Simulation summary

- GeSi2O6 (space group C222, orthorhombic): HSE06@PBE calculated E_g 6.72 eV
- ordered W0.5Mo0.5O3 (space group P4/mmm, tetragonal), at 5 GPa: DFT (PBE) volume per atom 13.6 Å3/atom
- LiNiO6Br (space group P312, trigonal): DFT (PBE) lowest optical phonon frequency at Γ (imaginary shown as negative) 157.0 cm⁻¹
- MgSiO3 (space group Ibam, orthorhombic): DFT (PBE) volume per atom 14.4 Å3/atom; vs experimental value: MgSiO3 (Pbca): volume = 10.41 Å³/atom (diffraction)
- Cu7Al (space group P2/m, monoclinic): DFT (PBE) electronic density of states at the Fermi level N(E_F) 0.323 states/eV per atom
- ordered CuGa0.5Al0.5Se2 (space group I-4, tetragonal): PET-OMat-S (machine-learned potential) formation energy per atom -0.55 eV atom⁻¹
- ordered Mg0.5Cd0.5Te (space group R3m, rhombohedral), +1.5% biaxial strain in the (0001) plane, other dimensions held: DFT (PBEsol) (remark: without LO-TO splitting) highest Γ-point phonon frequency 240 cm⁻¹
- Cs2TlGaF6 (space group Fm-3m, cubic): PBE+D3(BJ) incompressibility 37 GPa